Simulation summary

triclinic Ag2TaNb5O16 (space group P1, triclinic); HSE06 hybrid DFT; calculated VBM–CBM gap: 3.03 eV
trigonal PtSnTe3S (space group P3m1, trigonal), +1% uniaxial deformation along [11-20]; r²SCAN+D3(BJ); calculated VBM–CBM gap: 0.00 eV
triclinic Li2Na2ZrS3Se (space group P1, triclinic); SCAN; calculated VBM–CBM gap: 2.77 eV
rhombohedral Ba2Au (space group R-3m, rhombohedral); HSE06 hybrid DFT; calculated VBM–CBM gap: 0.00 eV
cubic NbW (space group Fd-3m, cubic), -3% uniaxial deformation along [001]; HSE06 hybrid DFT; calculated VBM–CBM gap: 0.00 eV
Pt2CoNiCu2Al4 (space group Cm); HSE06 hybrid DFT; calculated VBM–CBM gap: 0.00 eV
monoclinic Y4In2O9 (space group Cm, monoclinic); DFT-LDA; calculated VBM–CBM gap: 2.17 eV
TaIr2Cu (space group Immm); GGA-PBEsol; calculated VBM–CBM gap: 0.00 eV
Na3AgCl3Br (space group Pm-3m); HSE06 hybrid DFT; calculated VBM–CBM gap: 3.32 eV
tetragonal AgCuAl4 (space group P4/mmm, tetragonal); HISS; calculated VBM–CBM gap: 0.00 eV
Ca2NbO3 (space group C2/m); HSEsol (remark: doubtful: a missing or small moment may come from starting with too little spin, or none); calculated VBM–CBM gap: 0.00 eV
tetragonal Y3PdLiAg (space group I4/mmm, tetragonal); r2SCAN meta-GGA; calculated VBM–CBM gap: 0.00 eV
orthorhombic Ba2MgCdPt4In2 (space group C222, orthorhombic); mBEEF; calculated VBM–CBM gap: 0.00 eV
trigonal SbSeCl (space group P3m1, trigonal); DFT-LDA; calculated VBM–CBM gap: 0.61 eV
Pb3Si3Ge2 (space group Pmm2); HSE06 hybrid DFT; calculated VBM–CBM gap: 0.00 eV
orthorhombic Tl3VO4 (space group Imm2, orthorhombic), +1.5% uniaxial deformation along [100]; r2SCAN meta-GGA; calculated VBM–CBM gap: 2.80 eV
tetragonal LiInSe2 (space group I41/amd, tetragonal); r2SCAN meta-GGA; calculated VBM–CBM gap: 0.75 eV; vs measured: LiInSe2 (Pna21): band gap 2.86 eV
monoclinic Ba3Sc2ZrSO8 (space group C2/m, monoclinic); r2SCAN meta-GGA; calculated VBM–CBM gap: 0.00 eV
trigonal Al6P2AsSb3 (space group P3m1, trigonal); HSE06 hybrid DFT; calculated VBM–CBM gap: 0.88 eV
Cs2KMoF6 (space group Fm-3m); HSE06 hybrid DFT; calculated VBM–CBM gap: 4.14 eV
cubic Li2AgSn (space group Fm-3m, cubic), in the Rh2AgSn lattice; SCAN; calculated VBM–CBM gap: 0.00 eV
tetragonal MgY2Cu (space group P4mm, tetragonal), in the MgY2Ag lattice; N12; calculated VBM–CBM gap: 0.00 eV
tetragonal Ti2NbIn (space group P4/mmm, tetragonal); SOGGA11; calculated VBM–CBM gap: 0.00 eV
hexagonal WH (space group P63/mmc, hexagonal); GGA-PBEsol; calculated VBM–CBM gap: 0.00 eV
scheelite-type LuVO4; r2SCAN meta-GGA; calculated VBM–CBM gap: 2.94 eV; vs measured: LuVO4 (I41/amd): band gap 3.79 eV (normal-incidence reflectance maximum)
tetragonal Nb3Pt2 (space group I4/mmm, tetragonal); HSE06 hybrid DFT; calculated VBM–CBM gap: 0.00 eV
cubic Ti3Cu (space group Fm-3m, cubic); GGA-PBEsol; calculated VBM–CBM gap: 0.00 eV
TaNb6Zn (space group Pm-3); PBEsol+DMFT; calculated VBM–CBM gap: 0.00 eV
hexagonal SrZn2Ga3 (space group P6/mmm, hexagonal); DFT-LDA; calculated VBM–CBM gap: 0.00 eV
tetragonal GaAl4Sb5 (space group I-4m2, tetragonal); r2SCAN meta-GGA; calculated VBM–CBM gap: 1.18 eV; vs measured: Al0.8Ga0.2Sb (alloy, F-43m): band gap 1.49 eV (300 K, cast ingot, p-type 8.6e17 to 2.8e18 cm-3, optical)
trigonal CaLa2Te3 (space group P-3m1, trigonal), strained +5.4% in shear between [0001] and [1-100]; HSE03; calculated VBM–CBM gap: 0.00 eV
tetragonal Mg2AgGaSe4 (space group I-42m, tetragonal), strained +3.38% in shear between [100] and [001]; HSE06 hybrid DFT; calculated VBM–CBM gap: 2.43 eV